BeCd2MgS4 [Pc] | HSE06 | computed band gap: 3.36 eV
MgGeV2O8 [C2/m] | HSE06 | computed band gap: 4.65 eV
Al16Mg8O31 [R3m] | r²SCAN | computed band gap: 2.72 eV
tetragonal perovskite TiSnO3 [P4mm] | HSE06 | computed band gap: 2.13 eV; vs experiment: TiSnO3 (R-3): band gap = 1.82 eV (powder, diffuse reflectance)
MgBi4S7 [P-3m1] | r2SCAN+rVV10 | computed band gap: 1.10 eV
Ni6GeO8 [Fm-3m] | r2SCAN+U | computed band gap: 3.56 eV
Pd2S3 [Pmmn] | HSE06 | computed band gap: 1.07 eV
RuIn6Si2O8 [Fm-3m] | HSE06 | computed band gap: 1.01 eV
Bi2Ba4Se [I-42d] | r2SCAN+rVV10 | computed band gap: 1.10 eV
BeTe [P6_3mc] | HSE06 with spin-orbit coupling | computed band gap: 2.55 eV; vs experiment: BeTe (F-43m): band gap = 2.8 eV (indirect)
Rh3Co [Pm-3m] | r²SCAN | computed band gap: 0.00 eV
GaThN [Cmcm] | r2SCAN+rVV10 | computed band gap: 0.00 eV
monoclinic ScBiO3 | DD-r2SCANH with spin-orbit coupling | computed band gap: 4.19 eV
La2UO6 [Fddd] | HSE06 | computed band gap: 3.31 eV
ScAl3N4 [Cmmm] | r²SCAN | computed band gap: 2.17 eV
NbWO5 [P2/m] | r2SCAN+U | computed band gap: 0.00 eV
Ag3SO4 [Fm-3m] | DD-RSH-CAM with spin-orbit coupling | computed band gap: 4.53 eV
RbGa4O(OH)3F8 [P1] | HSE06 | computed band gap: 4.83 eV
TiZrZn2N4 [Pc] | HSEsol | computed band gap: 2.66 eV
Mo3MgS4 [P1] | HSE06 | computed band gap: 1.96 eV
BSCl [P3m1] | HSE06 | computed band gap: 3.67 eV
AlGaAs2 [Pca2_1] | HSE06 | computed band gap: 2.03 eV
TiCd14Te16 [P-42m] | HSE06 | computed band gap: 1.68 eV
CuTiH [P4/nmm] | r2SCAN+rVV10 | computed band gap: 0.00 eV
FeMgLaSrO6 [Cm] | HSE06 | computed band gap: 2.32 eV
Ti5Si4 [P4_12_12] | r²SCAN | computed band gap: 0.00 eV
La2TeO6 [P1] | HSE06 | computed band gap: 4.85 eV; vs experiment: La2TeO6 (P212121): optical gap = 4.3 eV (roughly, at an unstated temperature, from a diffuse-reflectance Tauc plot, on a powder)
Mo3TeS5 [Cmc21] | HSE06 | computed band gap: 1.28 eV
Al4Ga7AgTi4 [Immm] | r²SCAN | computed band gap: 0.00 eV
SnCrSbO6 [P4_2nm] | HSE06 | computed band gap: 3.56 eV
BAs [P6_3mc] | HSE06 | computed band gap: 1.89 eV; vs experiment: BAs (F-43m): band gap = 1.8 eV (approximate value)
β-InSe [P63/mmc] | rev-vdW-DF2 | computed band gap: 0.22 eV; vs experiment: band gap = 1.34 eV (as the energy of the lowest free exciton, at 17 K, by optical absorption, on a single crystal)